Q: What does HSEsol give for Sn2Mo2Se3Te5 (P3m1)?
A: The calculated band gap is 0.0 eV.

Q: What does PBE give for MnSi (P6_3/mmc)?
A: The calculated band gap is 0.0 eV.
Measurements on MnSi (P213) find a band gap of 0 eV (a metal, no gap).

Q: What does r2SCAN give for cubic O3SnSr (Pm-3m)?
A: The calculated band gap is 2.2 eV.
As measured, O3SnSr (orthorhombic perovskite, Pnma) has a band gap of 4.27 eV (indirect).

Q: What does HSE06+D3(BJ)-ATM give for WMo3S2Se6 (Cm) (-4.5% biaxial strain in the (100) plane)?
A: The calculated band gap is 1.5 eV.

Q: What does HSEsol give for zinc-blende GaAs (F-43m)?
A: The calculated band gap is 1.3 eV.
Measurements on it find a band gap of 1.42 eV (zincblende, 300 K, spectroscopic ellipsometry).

Q: What does PBEsol give for AlN6Sc5 (C2/m) (-0.5% uniaxial strain along [100]) (remark: doubtful: the gap is so narrow that the bands may be crossed or inverted)?
A: The calculated band gap is 0.1 eV.

Task: estimate the PBE result for SeTl (P6_3/mmc) (+0.5% biaxial strain in the (0001) plane).
Answer: calculated band gap 0.0 eV
Experimentally, unstrained SeTl (I4/mcm) has a band gap of 0.74 eV (298 K).

Q: What does optB88-vdW give for fergusonite LaNbO4 (C2/c) (+3% biaxial strain in the (001) plane) (remark: doubtful)?
A: The calculated band gap is 4.0 eV.
In experiments on LaNbO4 (C2/c), the optical gap is 4.35 eV (from a fit that allows for excitons, at an unstated temperature, by diffuse reflectance, on a powder).